- beryllium peroxide [Pa-3]: r2SCAN+D3(BJ)-ATM calculated Eg (direct) 5.087 eV
- zinc-blende beryllium monosulfide, +2% uniaxial strain along [110], other dimensions held: HSE12s calculated Eg (direct) 6.689 eV
- PbBrI [P21/m], +2% biaxial strain in the (100) plane, other dimensions held: DSH calculated Eg (direct) 3.964 eV
- CaBaSe2 [R-3m]: PBEsol calculated Eg (direct) 2.259 eV
- AuInS2 [R-3m], +1% uniaxial strain along [0001]: HSE06 calculated Eg (direct) 1.965 eV
- LiCa2AgBr6 [R3], +4.5% uniaxial strain along [1-100]: HSE06 calculated Eg (direct) 4.498 eV, ΔE vs. the undeformed cell 3.828 meV atom⁻¹, uniaxial stress (+ tensile, − compressive) 0.909 GPa
- Cu2HgTiSSe3 [Cm], +1.5% shear strain between [001] and [010]: HISS+SOC calculated Eg (direct) 1.715 eV, ΔE vs. the undeformed cell 0.330 meV atom⁻¹, shear stress τ 0.310 GPa
- CdPb4S5 [Immm]: N12-SX calculated Eg (direct) 1.429 eV
- TaCoSi [F-43m]: MS2 calculated Eg (direct) 1.697 eV
- Mg2AsP7 [P1], +2% biaxial strain in the (001) plane, other dimensions held: PBEsol0+SOC calculated Eg (direct) 1.885 eV, ΔE vs. the undeformed cell 6.818 meV atom⁻¹, mean in-plane normal stress in the tension-positive convention 2.658 GPa
- NaBrF4 [I-4]: TASK calculated Eg (direct) 4.610 eV
- Sr4Bi2O [I4mm]: HSE06 calculated Eg (direct) 1.642 eV
- CsRb2InBr3Cl [Pm], -0.8% biaxial strain in the (001) plane: sX-LDA calculated Eg (direct) 3.725 eV
- Mg2PbSnSe4 [P2/m], on the lattice of Mg2PbSnS4: HSE06 calculated Eg (direct) 0.534 eV
- InAl3N4 [Pm]: PBEsol calculated Eg (direct) 2.064 eV
- Sr2ScNbO6 [R-3], on the lattice of Sr2ScBiO6: PBEsol calculated Eg (direct) 3.029 eV
- CsRbPb2Br6 [Pmn21]: PBEsol calculated Eg (direct) 2.817 eV
- KLiSe [P4/nmm]: GW (G0W0 from PBE) calculated Eg (direct) 4.285 eV
- CsLaS2 [R-3m], on the lattice of CsErS2: r2SCAN calculated Eg (direct) 2.577 eV
- Al4SbP3 [Amm2]: PBEsol calculated Eg (direct) 0.434 eV
- cuprite red copper oxide, at 8 GPa: HISS calculated Eg (direct) 2.840 eV; vs measured: Cu2O (cuprite, Pn-3m) at ambient pressure: band gap 2.17 eV
- GaAl4Sb3As2 [R3m]: GW (G0W0 from r2SCAN) calculated Eg (direct) 0.910 eV
- Hg3ZnSe2Te2 [Pmm2]: HSEsol calculated Eg (direct) 0.179 eV
- CsBiS2 [R3m]: HSE06 calculated Eg (direct) 2.295 eV; vs measured: CsBiS2 (β, CsSbS2 type, P21/c): band gap 1.43 eV